Computed values

At the PET-OMAD-S (machine-learned potential) level, layered perovskite Na₂La₂Ti₃O₁₀ shows a volume of 12.4 Å³ per atom. As measured, it has a volume of 12.36 Å³/atom (diffraction). At the PET-MAD-S 1.6 (machine-learned potential) level, NiCu₂Al [F4̄3m, No. 216] (at 3 GPa) shows a volume of 11.4 Å³ per atom. According to GGA-PBE, CeH₃O₃ [P6₃/m, No. 176] has a volume of 10.1 Å³ per atom. According to GGA-PBEsol, Ge₅Si₃ [P3m1, No. 156] (+1.2% uniaxial strain along [1-100]) has a volume of 21.8 Å³ per atom. At the GGA-PBEsol level, W₂Mo₅ [C2/m, No. 12] (-1.5% uniaxial strain along [001]) shows a volume of 15.4 Å³ per atom. According to rigid-ion Morse (force field), GeSiO4 [P321] (at 3 GPa) has a volume of 17.2 Å³ per atom. According to PET-OMat-S (machine-learned potential), BN [F4̄3m, No. 216] (at 3 GPa) has a volume of 5.9 Å³ per atom. In experiments on BN (F-43m) at ambient pressure, the volume is 5.91 Å³/atom (diffraction). According to GGA-PBE, MgSeO4 [Cmcm] (+1.5% biaxial strain in the (001) plane) has a volume of 13.0 Å³ per atom. According to DFT-LDA, GaAl [R3̄m, No. 166] has a volume of 16.3 Å³ per atom. According to MACE-MPA-0 (machine-learned potential), Sr₂HfTiO₆ [Pmm2, No. 25] (+2.25% uniaxial strain along [100]) has a volume of 13.6 Å³ per atom. According to rVV10, WReTe₄ [P6̄m2, No. 187] (at 3 GPa) has a volume of 25.2 Å³ per atom. At the WC level, wurtzite ZnTe [P6₃mc, No. 186] (at 2 GPa) shows a volume of 27.0 Å³ per atom. Experimentally, ZnTe (P63mc) at ambient pressure has a volume of 27.59 Å³/atom (diffraction). At the r2SCAN+rVV10 level, CdIn₂HfO₆ [P6̄m2, No. 187] shows a volume of 13.6 Å³ per atom. At the GGA-PBE level, CaPbTi₂O₆ [Pmm2, No. 25] shows a volume of 13.6 Å³ per atom. At the GGA-PBE level, W₂TiVO₈ [Immm, No. 71] (remark: not the ground state) shows a volume of 10.9 Å³ per atom. According to GFN1-xTB (tight binding), NbWMo2Se8 [P3m1] (-2% biaxial strain in the (0001) plane) has a volume of 18.4 Å³ per atom. According to GGA-PBEsol, Hf₂SnSiO₈ [I4̄m2, No. 119] (-1% biaxial strain in the (001) plane) has a volume of 11.8 Å³ per atom. At the GFN1-xTB (tight binding) level, ZrSe₂ [I4₁/amd, No. 141] shows a volume of 25.9 Å³ per atom. According to r²SCAN, RuNiSi2 [P21] has a volume of 12.0 Å³ per atom. At the GGA-PBE level, AuAl [R3̄m, No. 166] shows a volume of 17.5 Å³ per atom. At the PET-OMAD-S (machine-learned potential) level, Zr₂CuSe₄ [Fd3̄m, No. 227] (+0.5% biaxial strain in the (110) plane) shows a volume of 22.5 Å³ per atom. According to EAM (force field), CoPt [Pm3̄m, No. 221] (at 4 GPa) has a volume of 12.2 Å³ per atom. As measured, CoPt (P4/mmm) at ambient pressure has a volume of 13.34 Å³/atom (diffraction). At the SevenNet-0 (machine-learned potential) level, Ti₂S [P3̄m1, No. 164] shows a volume of 16.3 Å³ per atom. In experiments on Ti2S (Pnnm), the volume is 14.72 Å³/atom (diffraction). At the PET-OMat-S (machine-learned potential) level, HfZr₃C₄ [Pm3̄m, No. 221] shows a volume of 12.9 Å³ per atom.